wurtzite BeSe [P63mc] | HSE06 | calculated band gap 4.2 eV; vs experiment: BeSe (F-43m): band gap = 4.0 eV
Li<sub>5</sub>YO<sub>4</sub> [C2/m] | HSE06 | calculated band gap 3.3 eV
LuTaO<sub>4</sub> [P2/c], uniaxial strain ε = +0.8% along [010] | DD-RSH-CAM (remark: doubtful: the step to a band edge, which was taken from another method's bands, may not hold here) | calculated band gap 7.3 eV
GaAl3N4 [P-43m], +1.5% biaxial strain in the (001) plane | WC | calculated band gap 3.2 eV; vs experiment: Al0.75Ga0.25N (alloy, wurtzite, P63mc): band gap = 5.25 eV (film, 300 K, deep-UV photoluminescence)
MnGaSi [P4/nmm] | HSE06 | calculated band gap 1.7 eV
YRuIr [Imma], (001) biaxial strain, ε = -1.5% | PBEsol | calculated band gap 0.0 eV
Cs2LiIrCl6 [P-3m1] | evGW0@r2SCAN | calculated band gap 5.1 eV
NiPdZn5 [P4/mmm] | HSE06 | calculated band gap 0.0 eV
InGaPSb [P222<sub>1</sub>] | HSE06 | calculated band gap 0.4 eV
alpha-KrF<sub>2</sub> | rVV10 | calculated band gap 2.5 eV
Al4SiC4 [P63mc], +3% uniaxial strain along [1-100] | HSE06 | calculated band gap 1.7 eV; vs experiment: unstrained Al4SiC4 (hexagonal wurtzite-type Al4SiC4, P63mc): band gap = 2.5 eV (phase modulated spectroscopic ellipsometry)
CsKBrI [R3m] | MS2 | calculated band gap 4.5 eV
Au<sub>2</sub>CdZn<sub>3</sub>AlGaS<sub>8</sub> [P1] | DD-RSH-CAM | calculated band gap 2.8 eV
Zr2VMo3N6 [P312] | LDA | calculated band gap 0.0 eV
NbMo<sub>3</sub>Se<sub>2</sub>Te<sub>6</sub> [P3m1] | BEEF-vdW | calculated band gap 0.0 eV
Ca<sub>2</sub>Cu<sub>3</sub>Sn [R-3m], in the Ca<sub>2</sub>Pt<sub>3</sub>Sn lattice | optB88-vdW | calculated band gap 0.0 eV